Computed values

- Mg₂Zn₃S₃Te₂ (R3m): GW (G0W0 from PBEsol) computed largest gap near EF 1.580 eV, computed HOMO-LUMO energy gap ΔEHL 1.580 eV
- Ca4IrO6 (R-3c), P substituting for O, 4.17% P: HSE06 computed largest gap near EF 1.838 eV, computed HOMO-LUMO energy gap ΔEHL 0.913 eV, cell spin magnetic moment 1 μ_B, largest local spin magnetic moment μ_spin 0.652 μ_B
- Mg₃Cd₃S₄Te₂ (Pm), Cd_Mg (q = 0) (site 1 of 3), 48-atom cell: r2SCAN+D4+SOC computed largest gap near EF 1.342 eV, computed HOMO-LUMO energy gap ΔEHL 1.342 eV
- CsBC4N4 (C2/c), Cd substituting for B, 1 in 4: DD-r2SCANH computed largest gap near EF 6.311 eV, computed HOMO-LUMO energy gap ΔEHL 3.511 eV, cell spin magnetic moment 1 μ_B, largest local spin magnetic moment μ_spin 0.158 μ_B
- CuMn₂InSe₄ (I4̄2m), Mn_Se (q = 0), 32-atom cell: HSE06 computed largest gap near EF 0.363 eV, computed HOMO-LUMO energy gap ΔEHL 0.278 eV, cell spin magnetic moment 5 μ_B, largest local spin magnetic moment μ_spin 4.456 μ_B
- magnesium selenate (I4̄), Nb_Se, 1 in 8: TASK computed largest gap near EF 5.737 eV, computed HOMO-LUMO energy gap ΔEHL 0.000 eV
- Ga₃Al₁₉In₂Sb₂₄ (P31m), close pair: HISS computed largest gap near EF 1.291 eV, computed HOMO-LUMO energy gap ΔEHL 1.291 eV
- Al₆C₃N₂ (R3̄m), Se_N, 1 in 8: HSE06 computed largest gap near EF 0.472 eV, computed HOMO-LUMO energy gap ΔEHL 0.000 eV
- magnesium acetylide (P4₂/mnm), Au_Mg, 6.25% Au: LDA computed largest gap near EF 1.137 eV, computed HOMO-LUMO energy gap ΔEHL 0.105 eV
- orthorhombic zinc silicon nitride, Rh_Zn, 1 in 8: RS-DDH computed largest gap near EF 2.714 eV, computed HOMO-LUMO energy gap ΔEHL 2.714 eV, cell spin magnetic moment 3 μ_B, largest local spin magnetic moment μ_spin 1.861 μ_B
- wolframite-type gallium tantalate (P2/c), Zr_Ga, 1 in 4: LDA computed largest gap near EF 3.166 eV, computed HOMO-LUMO energy gap ΔEHL 0.000 eV [measured: undoped GaTaO4 (P2/c): band gap = 4.61 eV (powder, diffuse reflectance)]
- Bi2Se2ClI (P3m1), Ge substituting for Bi (6-fold site), 1 in 8: r2SCAN+D3(BJ) computed largest gap near EF 0.579 eV, computed HOMO-LUMO energy gap ΔEHL 0.446 eV
- Mg3ZnS4 (P-43m), Se substituting for S, 1 in 16: LDA computed largest gap near EF 2.639 eV, computed HOMO-LUMO energy gap ΔEHL 2.639 eV
- SnSSe (R3m): r2SCANh computed largest gap near EF 1.418 eV, computed HOMO-LUMO energy gap ΔEHL 1.418 eV [measured: SnSSe (alloy, P-3m1): band gap = 1.59 eV (nanostructure, diffuse reflectance)]
- Cs₃As₂Cl₉ (P3̄m1), K_Cs (site 2 of 2), 11.1% K: HISS computed largest gap near EF 3.840 eV, computed HOMO-LUMO energy gap ΔEHL 3.840 eV
- Mg₂MnO₃ (C2/m), Li_Mg, 1 in 8: GAM computed largest gap near EF 1.102 eV, computed HOMO-LUMO energy gap ΔEHL 0.017 eV
- Mg₃Cd₃S₅Te (Cm), V_S (q = 0) (site 5 of 5), 36-atom cell: r2SCAN+rVV10 computed largest gap near EF 1.966 eV, computed HOMO-LUMO energy gap ΔEHL 1.966 eV
- Ca2CdO3 (P-3m1), N substituting for O (next to 3 Ca and 3 Cd), 1 in 12: AM05 computed largest gap near EF 1.819 eV, computed HOMO-LUMO energy gap ΔEHL 0.000 eV
- tetradymite-type Sb2SeTe2, Lu replacing Sb, 1 in 14: TASK (remark: doubtful) computed largest gap near EF 0.831 eV, computed HOMO-LUMO energy gap ΔEHL 0.831 eV [measured: undoped Sb2SeTe2 (R-3m): band gap = 0.34 eV (296 K, optical transmission)]
- stannite Cu₂HgSiTe₄, Zn_Hg, 1 in 5: HSE06 computed largest gap near EF 0.964 eV, computed HOMO-LUMO energy gap ΔEHL 0.964 eV
- CdZnSe2 (C2), Bi substituting for Se (next to 1 Cd and 3 Zn), 1 in 18: B3LYP (remark: doubtful: a hybrid seldom loses a moment, so this one has probably kept a false state from its start) computed largest gap near EF 0.629 eV, computed HOMO-LUMO energy gap ΔEHL 0.000 eV, cell spin magnetic moment 0.000 μ_B, largest local spin magnetic moment μ_spin 0.000 μ_B [measured: undoped CdZnSe2 (alloy, F-43m): band gap = 2.1 eV (experimental value quoted from Adachi's 2009 compilation)]
- InAlS₃ (C2/m), Alᵢ (q = 0), 30-atom cell: HSE06+D3(BJ) (remark: doubtful) computed largest gap near EF 0.859 eV
- Ga₂AlP₂As (P3m1), P_As (q = 0) (next to 1 Al and 3 Ga), 36-atom cell: PBEsol computed largest gap near EF 1.320 eV, computed HOMO-LUMO energy gap ΔEHL 1.320 eV
- AlPS4 (C2/m), neutral S vacancy (1-fold site), 48-atom cell: BLYP+D3 computed largest gap near EF 1.779 eV, computed HOMO-LUMO energy gap ΔEHL 1.779 eV